First-principles data

| Crystal | Symmetry | Case | experiment | Method | Remark | Volume per atom [A^3/atom] |
|---|---|---|---|---|---|---|
| HfO$_{2}$ | C2/m, #12 | - | HfO2 (P21/c): volume 11.53 Å³/atom (diffraction) | DFT-r2SCAN | - | 14.3 |
| ordered Ba$_{0.5}$Sr$_{0.5}$SeO$_{4}$ | R$\bar{3}$, #148 | - | - | HISS+SOC | - | 15.8 |
| Sc$_{2}$Ni$_{2}$Si | Immm, #71 | -2.25% biaxial strain in the (001) plane | - | DFT-r2SCAN | - | 14.9 |
| PoCl | C2/m | +0.75% biaxial strain in the (001) plane | - | r²SCAN+rVV10 | - | 30.9 |
| GaB$_{2}$P$_{3}$ | P3m1, #156 | - | - | DFT-r2SCAN | - | 14.3 |
| LaNi$_{2}$P$_{2}$ | I4/mmm, #139 | - | volume 15.47 Å³/atom (diffraction) | DFT-r2SCAN | - | 15.4 |
| ordered GaP$_{0.5}$As$_{0.25}$Sb$_{0.25}$ | I$\bar{4}$2m, #121 | - | - | GFN1-xTB (tight binding) | - | 24.3 |
| Ag$_{2}$CuAl$_{3}$ | Cmmm, #65 | - | - | DFT-HSE06 | - | 15.8 |
| CdZn$_{5}$S$_{4}$Te$_{2}$ | Cm, #8 | - | - | DFT-HSE06 | - | 23.7 |
| Al2InGaNSb3 | Amm2 | - | - | HISS+SOC | - | 27.1 |
| zincblende InSb | F$\bar{4}$3m, #216 | - | volume 34.12 Å³/atom (diffraction) | BEEF-vdW | - | 37.4 |
| CuAlO$_{2}$ | R$\bar{3}$m, #166 | - | volume 10.04 Å³/atom (diffraction) | WC | - | 9.2 |
| scheelite-type ZrGeO$_{4}$ | - | -1.5% biaxial strain in the (001) plane | unstrained ZrGeO4 (I41/a): volume 10.41 Å³/atom (diffraction) | rigid-ion Morse (force field) | - | 10.3 |
| Si3N2O3 | Cmcm | - | - | DFT-HSE06 | doubtful: it relaxed to a cell whose proportions differ from the given one's by over 8% | 9.0 |
| Hg7S4Se3 | R3m | - | - | DFT (LDA) | - | 26.2 |
| ZrMo2O8 | C2/c | -1.5% uniaxial strain along [001] | unstrained ZrMo2O8 (C2/c): volume 13.00 Å³/atom (diffraction) | r²SCAN+rVV10 | - | 12.8 |
| ScAgSeTe | R$\bar{3}$m, #166 | - | - | DFT (LDA) | - | 23.3 |
| ZrRhAl$_{2}$ | P4/mmm, #123 | - | - | SCAN | - | 16.3 |
| Ru$_{5}$Ni | P$\bar{6}$m2, #187 | at 10 GPa | - | DFT-PBEsol | - | 12.6 |
| CuAl3 | Pm-3n | - | - | DFT-PBEsol | - | 14.9 |
| YNbO4 | C2/m | - | YNbO4 (C2/c): volume 12.36 Å³/atom (diffraction) | r²SCAN+D3(BJ)-ATM | - | 15.2 |
| MgSe | I$\bar{4}$m2, #119 | - | - | PET-OMat-S (machine-learned potential) | - | 27.0 |
| CdHfN2 | R-3m | - | - | DFT-PBEsol | - | 12.5 |
| AgVF$_{6}$ | C2/m, #12 | +1% uniaxial strain along [010] | - | DFT-PBEsol | - | 15.9 |